First-principles data

1. Ru2Si3 [Pbcn]: PBE0 computed band gap E$_g$ 1.8 eV [measured: band gap = 0.7 eV (low-temperature, thermal gap, approximate)]
2. rock-salt SnTe [Fm-3m]: vdW-DF2 shear modulus (isotropic average) 21.9 GPa, polycrystalline elastic modulus E 53.7 GPa, isotropic Poisson ratio ν 0.224, second-order elastic constant C$_{11}$ 85.0 GPa, second-order elastic constant C$_{12}$ 6.1 GPa, second-order elastic constant C$_{13}$ 6.1 GPa [measured: shear modulus = 20.8 GPa (isotropic average of measured elastic constants), Young's modulus = 51.2 GPa (ultrasonic pulse echo), Poisson's ratio = 0.267 (isotropic average of measured elastic constants), C11 = 109.3 GPa (cubic, 293 K), C12 = 7.5 GPa (298 K)]
3. spinel Tm$_2$CdS$_4$: r2SCANh E$_f$ -2.0 eV per atom
4. CsCdInTe$_3$ [C2/c]: r²SCAN computed smallest valence-to-conduction band separation at the same k-point 1.70 eV [measured: band gap = 1.78 eV (monoclinic)]
5. half-Heusler LaPdBi: HSE06, corrected for spin-orbit coupling computed band gap E$_g$ 0.2 eV [measured: band gap = 0.05 eV (polycrystal, Arrhenius slope of high-temperature resistivity)]
6. BaZnF$_4$ [Cmc2$_1$]: vdW-DF-cx E$_f$ -3.2 eV per atom
7. Mn$_3$Sn [P6$_3$/mmc]: OFR2 E$_f$ 0.1 eV per atom
8. Cr2AlC MAX phase [P63/mmc]: PBE+D3 spin magnetic moment μ$_S$ on the chromium atom 0.46 Bohr magnetons, spin magnetic moment μ$_S$ on the carbon atom 0.02 Bohr magnetons